DFT results

Crystal	Symmetry	System	Theory	Remark	Result	experimental value
ordered In0.25Ga0.75Sb0.75As0.25	P3m1, no. 156	-	DFT-r2SCAN	-	GH 30.36 GPa; isotropic Young's modulus in the Voigt–Reuss–Hill (VRH) scheme 76.58 GPa; elastic modulus C11 95.08 GPa; elastic modulus C12 36.38 GPa; elastic modulus C13 24.28 GPa; elastic modulus C33 121.3 GPa	-
ordered In0.5Ga0.5AlO3	R3, no. 146	-	MACE-MPA-0 (machine-learned potential)	-	GH 94.83 GPa; isotropic Young's modulus in the Voigt–Reuss–Hill (VRH) scheme 244.9 GPa; elastic modulus C11 356.9 GPa; elastic modulus C12 149.6 GPa; elastic modulus C13 108.5 GPa; elastic modulus C33 319.1 GPa	-
diamond-cubic Ge	Fd-3m	-	GFN1-xTB (tight binding)	-	GH 33.82 GPa; isotropic Young's modulus in the Voigt–Reuss–Hill (VRH) scheme 87.30 GPa; elastic modulus C11 105.1 GPa; elastic modulus C12 51.61 GPa; elastic modulus C44 39.58 GPa; ν (Hill average) 0.290	shear modulus = 54.8 GPa, Young's modulus = 129 GPa, C11 = 128.53 GPa (single crystal, 293 K, high purity), C12 = 48.3 GPa (single crystal, 298 K, adiabatic), C44 = 68.16 GPa, Poisson's ratio = 0.278 (close to -s12/s11, cube-axis value)
CuAu-ordered Ga2PAs	P-4m2	-	DFT-PBEsol	-	GH 45.91 GPa; isotropic Young's modulus in the Voigt–Reuss–Hill (VRH) scheme 115.3 GPa; elastic modulus C11 148.2 GPa; elastic modulus C12 30.49 GPa; elastic modulus C13 57.15 GPa; elastic modulus C33 121.3 GPa	-
fluorite-type SnO2	Fm-3m	-	DFT-PBE	-	GH 56.39 GPa; isotropic Young's modulus in the Voigt–Reuss–Hill (VRH) scheme 154.0 GPa; elastic modulus C11 482.2 GPa; elastic modulus C12 45.78 GPa; elastic modulus C44 11.53 GPa; ν (Hill average) 0.366	SnO2 (P42/mnm): Young's modulus = 236 GPa (298 K), Poisson's ratio = 0.29 (298 K); SnO2 (cassiterite (rutile structure), P42/mnm): shear modulus = 101.8 GPa (298 K, isotropic average)
Ti4Fe2CN	P-3m1, no. 164	-	SevenNet-0 (machine-learned potential)	-	GH 67.54 GPa; isotropic Young's modulus in the Voigt–Reuss–Hill (VRH) scheme 176.7 GPa; elastic modulus C11 261.2 GPa; elastic modulus C12 128.2 GPa; elastic modulus C13 96.85 GPa; elastic modulus C33 224.9 GPa	-
Al4P3As	R3m	-	GFN1-xTB (tight binding)	-	GH 35.46 GPa; isotropic Young's modulus in the Voigt–Reuss–Hill (VRH) scheme 90.83 GPa; elastic modulus C11 124.3 GPa; elastic modulus C12 45.55 GPa; elastic modulus C13 37.31 GPa; elastic modulus C33 132.6 GPa	-
Ge2CO2	I-4m2, no. 119	-	SevenNet-l3i5+D3(BJ) (machine-learned potential)	doubtful: it relaxed to a cell whose proportions differ from the given one's by over 8%	GH 22.39 GPa; isotropic Young's modulus in the Voigt–Reuss–Hill (VRH) scheme 56.24 GPa; elastic modulus C11 196.5 GPa; elastic modulus C12 4.63 GPa; elastic modulus C13 13.39 GPa; elastic modulus C33 24.84 GPa	-
CdAl2Se2Te2	Ama2, no. 40	C2 ordered phase, 50% dissimilar pairs	PET-OMAD-S (machine-learned potential)	-	GH 16.61 GPa; isotropic Young's modulus in the Voigt–Reuss–Hill (VRH) scheme 42.59 GPa; ω_max(Γ) of the simulation cell 376.3 cm⁻¹; energy per atom referenced to the C2-ordered phase with 67% unlike pairs 42.93 meV/atom	-
c-HfO2	-	-	DFT-PBE	-	GH 113.0 GPa; isotropic Young's modulus in the Voigt–Reuss–Hill (VRH) scheme 295.0 GPa; elastic modulus C11 563.8 GPa; elastic modulus C12 96.25 GPa; elastic modulus C44 66.23 GPa	HfO2 (P21/c): shear modulus = 109.2 GPa (powder, sonic resonance at room temperature), Young's modulus = 283.6 GPa (powder, sonic resonance at room temperature)
Pt2Cd3Sn	R3m, no. 160	-	PET-MAD-S 1.6 (machine-learned potential)	-	GH 16.62 GPa; isotropic Young's modulus in the Voigt–Reuss–Hill (VRH) scheme 47.09 GPa; elastic modulus C11 117.2 GPa; elastic modulus C12 84.50 GPa; elastic modulus C13 82.26 GPa; elastic modulus C33 114.7 GPa	-
HfPtSi	Pnma, no. 62	-	DFT-PBE	-	GH 101.5 GPa; isotropic Young's modulus in the Voigt–Reuss–Hill (VRH) scheme 258.6 GPa	-